delafossite AgInO2 (under biaxial strain of -0.5% in the (0001) plane) was studied in DFT (PBEsol), where its elastic constant C33 equals 327.7 GPa, its elastic constant C44 equals 10.66 GPa, its energy relative to the unstrained cell equals 0.631 meV/atom, its mean in-plane stress, positive in tension equals -0.989 GPa and its Poisson's ratio (Hill average) equals 0.386.

LiAuSn [P63/mmc] was studied in DFT (PBEsol), where its elastic constant C33 equals 91.25 GPa, its elastic constant C44 equals 9.07 GPa, its Poisson's ratio (Hill average) equals 0.389, its longitudinal speed of sound in a polycrystal equals 3.150 km/s, its transverse speed of sound in a polycrystal equals 1.343 km/s and its elastic Debye temperature equals 169.6 K.

NbMoN2 [P63/mmc] was studied in DFT (PBEsol), where its elastic constant C33 equals 809.1 GPa, its elastic constant C44 equals 275.9 GPa, its Poisson's ratio (Hill average) equals 0.217, its longitudinal speed of sound in a polycrystal equals 8.851 km/s, its transverse speed of sound in a polycrystal equals 5.319 km/s and its elastic Debye temperature equals 807.1 K.

ScAu [R-3m, no. 166] was studied in DFT (PBEsol), where its elastic constant C33 equals 192.3 GPa, its elastic constant C44 equals 36.86 GPa, its highest zone-centre vibration of the computed cell equals 205.9 cm⁻¹, its Poisson's ratio (Hill average) equals 0.340, its longitudinal speed of sound in a polycrystal equals 4.038 km/s and its transverse speed of sound in a polycrystal equals 1.988 km/s.

Within DFT (PBEsol), Ga2BAs2Sb [I-4m2, no. 119] is found to have an elastic constant C33 of 128.3 GPa, an elastic constant C44 of 49.90 GPa, a Poisson's ratio (Hill average) of 0.264, a Vickers hardness (empirical estimate) of 6.391 GPa, a longitudinal speed of sound in a polycrystal of 4.889 km/s and a transverse speed of sound in a polycrystal of 2.767 km/s.

PbFCl-type SrFCl was studied in DFT (PBEsol), where its elastic constant C33 equals 78.68 GPa, its elastic constant C44 equals 27.92 GPa, its Poisson's ratio (Hill average) equals 0.290, its longitudinal speed of sound in a polycrystal equals 4.715 km/s, its transverse speed of sound in a polycrystal equals 2.564 km/s and its elastic Debye temperature equals 317.5 K. When it is measured, the C33 is 76.8 GPa (ultrasonic and Brillouin scattering) and the C44 is 28.7 GPa (ultrasonic and Brillouin scattering).

InAl2N3 [I-4m2, no. 119] was studied in DFT (PBEsol), where its elastic constant C33 equals 233.6 GPa, its elastic constant C44 equals 123.0 GPa, its Poisson's ratio (Hill average) equals 0.287, its Vickers hardness (empirical estimate) equals 13.28 GPa, its longitudinal speed of sound in a polycrystal equals 7.779 km/s and its transverse speed of sound in a polycrystal equals 4.248 km/s.

Within DFT (PBEsol), 2H-SiC [P63mc, no. 186] (external pressure of 6 GPa) is found to have an elastic constant C33 of 580.0 GPa, an elastic constant C44 of 152.0 GPa, a Poisson's ratio (Hill average) of 0.195, a longitudinal speed of sound in a polycrystal of 12.27 km/s, a transverse speed of sound in a polycrystal of 7.555 km/s and an elastic Debye temperature of 1149 K. In experiments on SiC (phase not stated) at ambient pressure, the Poisson's ratio is 0.14 (ceramic grade SiC-3), the longitudinal speed of sound is 11.73 km/s (ultrasonic), the transverse speed of sound is 7.8 km/s (ceramic, armour-grade tile, density 3.154 g/cm3, ultrasonic) and the Debye temperature is 1200 K (298 K).

MgZn2-type BaMg2 was studied in DFT (PBEsol), where its elastic constant C33 equals 47.96 GPa, its elastic constant C44 equals 13.22 GPa, its Poisson's ratio (Hill average) equals 0.242, its longitudinal speed of sound in a polycrystal equals 3.655 km/s, its transverse speed of sound in a polycrystal equals 2.134 km/s and its elastic Debye temperature equals 221.1 K.

InAlN2 [R3m, no. 160] (under biaxial strain of -0.5% in the (0001) plane) was studied in DFT (PBEsol), where its elastic constant C33 equals 353.9 GPa, its elastic constant C44 equals 60.24 GPa, its energy relative to the unstrained cell equals 0.784 meV/atom, its mean in-plane stress, positive in tension equals -1.708 GPa, its Poisson's ratio (Hill average) equals 0.305 and its longitudinal speed of sound in a polycrystal equals 6.951 km/s.

CaPd2Si2 [I4/mmm] was studied in DFT (PBEsol), where its elastic constant C33 equals 189.9 GPa, its elastic constant C44 equals 54.64 GPa, its Poisson's ratio (Hill average) equals 0.335, its longitudinal speed of sound in a polycrystal equals 5.359 km/s, its transverse speed of sound in a polycrystal equals 2.671 km/s and its elastic Debye temperature equals 346.6 K.

GeSi7 [P3m1, no. 156] was studied in DFT (PBEsol), where its elastic constant C33 equals 206.1 GPa, its elastic constant C44 equals 46.67 GPa, its Poisson's ratio (Hill average) equals 0.231, its Vickers hardness (empirical estimate) equals 8.977 GPa, its longitudinal speed of sound in a polycrystal equals 7.863 km/s and its transverse speed of sound in a polycrystal equals 4.651 km/s.

Within r2SCAN meta-GGA, Ag2CuSn [I-4m2] is found to have an elastic constant C33 of 112.0 GPa, an elastic constant C44 of 33.50 GPa, a Drude plasma energy (mean over directions) of 6.620 eV, a Drude plasma energy (in the basal plane) of 6.934 eV, a Drude plasma energy (along c) of 5.942 eV and a resistivity times mean free path, ρλ (mean over directions) of 13.34 10⁻¹⁶ Ω m².

Within r2SCAN meta-GGA, ZrHfNb2N4 [P-6m2, no. 187] is found to have an elastic constant C33 of 600.2 GPa, an elastic constant C44 of 140.5 GPa, a Poisson's ratio (Hill average) of 0.257, a longitudinal speed of sound in a polycrystal of 7.435 km/s, a transverse speed of sound in a polycrystal of 4.253 km/s and an elastic Debye temperature of 628.8 K.

Within DFT (PBEsol), 1T-NbTe2 [P-3m1, no. 164] is found to have an elastic constant C33 of 39.54 GPa, an elastic constant C44 of 25.52 GPa, a Poisson's ratio (Hill average) of 0.204, a longitudinal speed of sound in a polycrystal of 3.260 km/s, a transverse speed of sound in a polycrystal of 1.988 km/s and an elastic Debye temperature of 222.4 K.

Within DFT (PBEsol), cristobalite-type BPO4 [I-4] (+1.5% biaxial strain in the (001) plane) is found to have an elastic constant C33 of 148.2 GPa, an elastic constant C44 of 58.20 GPa, an energy relative to the unstrained cell of 1.066 meV/atom, a mean in-plane stress, positive in tension of 1.232 GPa, a Poisson's ratio (Hill average) of 0.100 and a longitudinal speed of sound in a polycrystal of 6.992 km/s.